First-principles data

| formula | symmetry | system | functional | result | expt. |
|---|---|---|---|---|---|
| ordered In0.5Al0.5Sb | No. 160 | Sn_Sb (next to 3 Al and 1 In), substituted fraction x = 1/14 | DFT-r2SCAN | unit-cell parameter a 4.491 Å; lattice parameter c 22.14 Å; mean dopant–neighbour distance over the 4 closest atoms 2.701 Å; change in average atomic volume -0.010 % | - |
| S6Sn2Zr | - | nanosheet | DFT-r2SCAN | unit-cell parameter a 3.671 Å; cell parameter along the b axis 19.21 Å; separation of the outermost nuclei along the surface normal 2.942 Å | - |
| CoNiSi4 | No. 70 | - | DFT-PBE | unit-cell parameter a 7.621 Å; cell parameter along the b axis 7.621 Å; lattice parameter c 10.73 Å | - |
| Al2GaInO6 | No. 146 | Zn_Ga, substituted fraction x = 1/4 | DFT-PBE | unit-cell parameter a 5.096 Å; lattice parameter c 13.59 Å; mean dopant–neighbour distance over the 6 closest atoms 2.120 Å; change in average atomic volume 0.621 % | - |
| C2SiZr | No. 26 | - | DFT-PBE | unit-cell parameter a 3.361 Å; cell parameter along the b axis 6.248 Å; lattice parameter c 4.957 Å | - |
| AlMg3Pt2 | No. 227 | Cu_Pt, substituted fraction x = 1/8 | DFT-PBEsol | unit-cell parameter a 11.77 Å; mean dopant–neighbour distance over the 12 closest atoms 2.789 Å; change in average atomic volume -0.272 % | - |
| AlAsBiIn | No. 160 | - | DFT-PBEsol | unit-cell parameter a 4.397 Å; lattice parameter c 21.41 Å | - |
| AgAl5Ta2 | No. 123 | Pb_Ag, substituted fraction x = 1/4 | DFT-r2SCAN | unit-cell parameter a 3.908 Å; lattice parameter c 8.604 Å; mean dopant–neighbour distance over the 12 closest atoms 2.901 Å; change in average atomic volume 1.098 % | - |
| NZr | No. 194 | - | DFT-PBEsol | unit-cell parameter a 3.171 Å; lattice parameter c 5.640 Å; density 7.117 g/cm^3; average nearest-neighbor distance 2.311 Å; shortest interatomic distance d_min 2.311 Å | NZr (phase not stated): density 7.09 g/cm³ (cubic) |
| HfSSe | No. 187 | Cl_Se, substituted fraction x = 1/8 | r2SCAN+D3(BJ) | unit-cell parameter a 3.563 Å; lattice parameter c 12.66 Å; mean dopant–neighbour distance over the 3 closest atoms 2.666 Å; change in average atomic volume -1.460 % | - |
| Al2C2Ta3Ti | No. 156 | B_C (next to 6 Ta), substituted fraction x = 1/8 | DFT-r2SCAN | unit-cell parameter a 3.077 Å; lattice parameter c 13.90 Å; mean dopant–neighbour distance over the 6 closest atoms 2.196 Å; change in average atomic volume 0.589 % | - |
| Sr2HfZrO6 | I4/m | - | DFT-PBEsol | unit-cell parameter a 5.726 Å; lattice parameter c 8.291 Å; density 6.609 g/cm^3; average nearest-neighbor distance 2.173 Å; shortest interatomic distance d_min 2.063 Å | - |
| PSi | - | Se_P (site 3 of 3) in a sheet, substituted fraction x = 1/18 | DFT-PBE | unit-cell parameter a 3.585 Å; cell parameter along the b axis 20.41 Å; separation of the outermost nuclei along the surface normal 4.759 Å; mean dopant–neighbour distance over the 3 closest atoms 2.418 Å; areal strain based on area per atom 0.724 % | - |
| S3SeVW | No. 156 | As_Se, substituted fraction x = 1/4 | PBE+D3(BJ) | unit-cell parameter a 3.184 Å; lattice parameter c 11.84 Å; mean dopant–neighbour distance over the 3 closest atoms 2.557 Å; change in average atomic volume -1.007 % | - |
| Al2Ga3InN6 | No. 6 | Pb_Al (site 2 of 2), substituted fraction x = 1/4 | DFT-r2SCAN | unit-cell parameter a 5.656 Å; cell parameter along the b axis 3.275 Å; lattice parameter c 8.030 Å; mean dopant–neighbour distance over the 4 closest atoms 2.228 Å; change in average atomic volume 5.677 % | - |
| ordered In0.5Ga0.5Te | No. 187 | Cl_Te (next to 3 Ga), substituted fraction x = 1/16 | PBE+D3(BJ) | unit-cell parameter a 4.213 Å; lattice parameter c 16.90 Å; mean dopant–neighbour distance over the 3 closest atoms 2.669 Å; change in average atomic volume 0.071 % | - |
| GeS | - | Cl substituting for S in a sheet, 1 in 16 | DFT-PBE | unit-cell parameter a 3.653 Å; cell parameter along the b axis 4.443 Å; separation of the outermost nuclei along the surface normal 3.645 Å; mean dopant–neighbour distance over the 3 closest atoms 2.747 Å; areal strain based on area per atom 0.158 % | - |
| PdSSe | No. 14 | Sb_S, substituted fraction x = 1/8 | rVV10 | unit-cell parameter a 5.877 Å; cell parameter along the b axis 5.957 Å; lattice parameter c 7.201 Å; mean dopant–neighbour distance over the 3 closest atoms 2.593 Å; change in average atomic volume -1.675 % | - |
| WMo2 | P-3m1 | - | DFT-PBEsol | unit-cell parameter a 4.439 Å; lattice parameter c 2.718 Å; density 13.45 g/cm^3; average nearest-neighbor distance 2.716 Å; shortest interatomic distance d_min 2.716 Å | - |
| ordered ZnS0.5Se0.5 | No. 160 | Sb_S, substituted fraction x = 1/7 | DFT-PBEsol | unit-cell parameter a 3.940 Å; lattice parameter c 19.06 Å; mean dopant–neighbour distance over the 4 closest atoms 2.572 Å; change in average atomic volume 2.774 % | - |
| MoSSe | No. 156 | - | PBE+D3(BJ) | unit-cell parameter a 3.210 Å; lattice parameter c 24.75 Å | MoSSe (P3m1): a = 3.25 Å (film, 1 layer, 13 K, STM height profile) |
| Ge5SiN8 | I-4 | S substituting for N (next to 3 Ge), 1 in 16 | DFT-PBEsol | unit-cell parameter a 6.929 Å; lattice parameter c 6.727 Å; mean dopant–neighbour distance over the 3 closest atoms 2.259 Å; change in average atomic volume 4.838 % | - |
| N2SiZn | No. 156 | Cu_Zn, substituted fraction x = 1/9 | DFT-PBE | unit-cell parameter a 3.058 Å; lattice parameter c 5.291 Å; mean dopant–neighbour distance over the 4 closest atoms 1.999 Å; change in average atomic volume -0.576 % | - |
| O4ScTa | No. 30 | La_Sc, substituted fraction x = 1/4 | DFT-PBEsol | unit-cell parameter a 5.233 Å; cell parameter along the b axis 4.888 Å; lattice parameter c 5.675 Å; mean dopant–neighbour distance over the 6 closest atoms 2.351 Å; change in average atomic volume 4.734 % | - |
| As2Ga4PSb | No. 82 | Sn_Sb, substituted fraction x = 1/4 | DFT-PBEsol | unit-cell parameter a 5.697 Å; lattice parameter c 11.52 Å; mean dopant–neighbour distance over the 4 closest atoms 2.593 Å; change in average atomic volume 0.094 % | - |
| K2TaNbO6 | Fm-3m | Na substituting for K, 1 in 6 | DFT-PBE | unit-cell parameter a 8.038 Å; mean dopant–neighbour distance over the 12 closest atoms 2.826 Å; change in average atomic volume -0.621 % | - |
| CeLaSb2Te2 | No. 99 | - | DFT-PBEsol | unit-cell parameter a 4.339 Å; lattice parameter c 9.253 Å | - |
| ordered AgCl0.5Br0.5 | No. 156 | Zn_Ag (next to 1 Br and 3 Cl), substituted fraction x = 1/18 | DFT-PBEsol | unit-cell parameter a 4.245 Å; lattice parameter c 6.916 Å; mean dopant–neighbour distance over the 4 closest atoms 2.369 Å; change in average atomic volume -0.516 % | - |
| FeMn | No. 221 | Ni_Mn, 12.5% Ni-doped | DFT-PBEsol | unit-cell parameter a 2.778 Å; mean dopant–neighbour distance over the 8 closest atoms 2.419 Å; change in average atomic volume 0.535 % | - |
| YSc6InN8 | Cmmm | - | DFT-PBE | unit-cell parameter a 9.168 Å; cell parameter along the b axis 13.02 Å; lattice parameter c 3.256 Å | - |
| Al8Cu3Ru | No. 21 | Zn_Cu (site 2 of 3), substituted fraction x = 1/9 | DFT (LDA) | unit-cell parameter a 4.863 Å; cell parameter along the b axis 8.421 Å; lattice parameter c 8.538 Å; mean dopant–neighbour distance over the 10 closest atoms 2.593 Å; change in average atomic volume 0.869 % | - |
| LaPd2Ga3 | P6/mmm | - | DFT-PBEsol | unit-cell parameter a 5.397 Å; lattice parameter c 4.264 Å | a = 5.444, c = 4.276 Å (diffraction) |